Compound; Space group; System; Theory; Remark; Result; lab value
Fe1 Si2 Ti1; Fm-3m, cubic; -; DFT (PBEsol); -; volume 12.5 Å³ per atom; Fe1 Si2 Ti1 (Pbam): volume = 13.05 Å³/atom (diffraction)
tetragonal calcium titanate; -; +2.4% [100] uniaxial strain, lateral dimensions fixed; DFT-LDA; -; hole mass (harmonic mean over directions) 1.799 m_e; -
Al5 B2 Ga1 N8; P3m1, trigonal; -; hybrid DFT (HSE06); -; "density 3.733 g/cm³; mean distance to the nearest neighbour 1.762 Å; lattice constant a 2.992 Å; lattice constant c 19.41 Å; mean distance from the Ga site to its 4 nearest neighbours 1.892 Å"; -
Al3 Ni1 S6; R-3, rhombohedral; at the lattice parameters of V3NiS6; DFT (PBEsol); -; "density of states within about 0.2 eV of the Fermi level 0.420 states/eV per atom; spin polarisation near the Fermi level 43.08 %; largest spin moment on one atom 0.551 μB"; -
Cl1 Cs2 I3 Mg1; Immm, orthorhombic; -; DFT (r2SCAN); -; volume 41.9 Å³ per atom; -
D03-ordered triiron aluminide; -; uniaxial strain ε = +1.5% along [110]; DFT (PBEsol); -; "density 7.076 g/cm³; mean distance to the nearest neighbour 2.448 Å; shortest distance from Al to its first shell of neighbours 2.450 Å; longest distance from Al to its first shell of neighbours 2.464 Å; mean transverse strain -0.436 %"; Fe3Al (DO3, Fm-3m): density = 6.72 g/cm³ (listed for Cr-containing Fe3Al (about 5% Cr, minor Mo, Nb, Zr, B))
PdSeBr; C2/m; -; TASK; -; mean electron effective mass 0.53 electron masses; -
As2 Se5 Sn2; P-3m1, trigonal; -; r2SCAN+D3(BJ); -; formation energy -0.22 eV per atom; -
Cl2 I1 K1 Li2; I-42m, tetragonal; at the lattice parameters of Li2TlICl2; DFT (PBEsol); -; mean electron effective mass 0.42 electron masses; -
C1 Na1 O5 Pu1; P63/mmc, hexagonal; -; DFT (PBEsol); -; net magnetic moment 0.38 μB per atom; -
Al1 O3 Ti1; R-3, rhombohedral; +1% (0001) biaxial strain; DFT (PBEsol); -; calculated band gap 0.00 eV; -
Ba1 Ce1 Co2 O6; P4/mmm, tetragonal; -; DFT (r2SCAN); -; volume 11.2 Å³ per atom; -
ordered Nb3In0.5Ga0.5; Pm-3, cubic; uniaxial strain ε = -1.2% along [111]; v2-sregTM; doubtful: the cells may differ in a second way, such as a distortion that only some of them made, so their differences needn't come from the stated change; density of states within about 0.2 eV of the Fermi level 1.377 states/eV per atom; -
Fe3 Ta2 Zr1; P4/mmm, tetragonal; ferromagnetic configuration; WC; -; net magnetic moment 0.34 μB per atom; -
chromium(II) sulfide (CrS); P63/mmc, hexagonal; -; BEEF-vdW; -; "density of states within about 0.2 eV of the Fermi level 0.858 states/eV per atom; mean Fermi velocity 2.625 10⁵ m/s; largest spin moment on one atom 2.836 μB; magnetocrystalline anisotropy (positive for an easy axis) -0.016 meV/atom; magnetocrystalline anisotropy per volume (positive for an easy axis) -0.170 MJ/m³; orbital moment of the most magnetic element -0.018 μB"; CrS (monoclinic, C2/c): ordered moment = 3.4 μB (for Cr, neutron diffraction)
In2 Te1; Cmcm, orthorhombic; under an applied pressure of 1 GPa; DFT (r2SCAN); -; density of states within about 0.2 eV of the Fermi level 0.343 states/eV per atom; -
RbYbSe2; R-3m; -; DFT (PBEsol); -; "density 6.034 g/cm³; mean distance to the nearest neighbour 2.957 Å; lattice constant a 4.105 Å; lattice constant c 23.56 Å; mean distance from the Yb site to its 6 nearest neighbours 2.819 Å"; a = 4.137, c = 23.643 Å (single crystal, 200 K, single-crystal X-ray diffraction)
Hf2 S7 Se1 Sn2; P3m1, trigonal; -; evGW0@r2SCAN; -; calculated band gap 1.69 eV; -
Cd5 Fe1 Zr6; Immm, orthorhombic; -; DFT (PBEsol); -; volume 20.0 Å³ per atom; -
Co7 Fe1; Pmmm, orthorhombic; -; DFT (PBEsol); -; formation energy 0.02 eV per atom; -
CuAlSe2; Cm; on the lattice of CuAlS2; DFT (PBEsol); -; density of states within about 0.2 eV of the Fermi level 0.086 states/eV per atom; -
O6 Pb2 Sb1 Y1; Fm-3m, cubic; -; DFT (r2SCAN); -; "onset of strong absorption (10 per μm) 3.861 eV; reflectance at 589 nm 18.05 %; refractive index at 589 nm 2.477; extinction coefficient at 589 nm 0.000; refractive index at 193 nm 2.080; extinction coefficient at 193 nm 1.738"; -
As2 Cs1 Mg4 Sb1; P4/mmm, tetragonal; -; DFT (PBEsol); -; lowest optical phonon at the zone centre (negative if imaginary) 35.54 cm⁻¹; -
Au1 Pt2 Sn4; R-3m, rhombohedral; +1% (0001) biaxial strain; DFT (PBEsol); -; "density of states within about 0.2 eV of the Fermi level 0.324 states/eV per atom; energy relative to the unstrained cell 2.298 meV/atom; mean in-plane stress, positive in tension 1.835 GPa"; -
B1 Co1 Mg1 Ni2; P4/mmm, tetragonal; -; hybrid DFT (HSE06); -; "elastic constant C33 390.1 GPa; elastic constant C44 81.29 GPa; Poisson's ratio (Hill average) 0.286; longitudinal speed of sound in a polycrystal 6.714 km/s; transverse speed of sound in a polycrystal 3.676 km/s; elastic Debye temperature 549.6 K"; -
Ag2 Al4 Ir1 Pt1; P4mm, tetragonal; uniaxial strain ε = +1.5% along [100]; hybrid DFT (HSE06); -; "density of states within about 0.2 eV of the Fermi level 0.214 states/eV per atom; energy relative to the unstrained cell 1.613 meV/atom; uniaxial stress, positive in tension 2.160 GPa"; -
SC16 gallium arsenide; -; -4.5% [111] uniaxial strain, lateral dimensions fixed; hybrid DFT (HSE06); -; "energy relative to the unstrained cell 20.17 meV/atom; uniaxial stress, positive in tension -6.968 GPa"; -
Bi1 In4 Se3; I4/mmm, tetragonal; -; DFT (r2SCAN); -; volume 26.6 Å³ per atom; -
carbon ditelluride (CTe2); R-3c, rhombohedral; under an applied pressure of 1 GPa; rVV10; -; volume 30.8 Å³ per atom; -
copper metavanadate (CuV2O6); P-1, triclinic; +2% [001] uniaxial strain, lateral dimensions fixed; DFT (r2SCAN); doubtful; hole mass (harmonic mean over directions) 3.641 m_e; -
TaTcIrGa; P42/mmc; -; DFT (PBEsol); -; volume 14.8 Å³ per atom; -
Ba1 Bi2 In2 O7; R32, rhombohedral; -; optB88-vdW; doubtful: it includes the strain energy of another functional's geometry; formation energy -1.58 eV per atom; -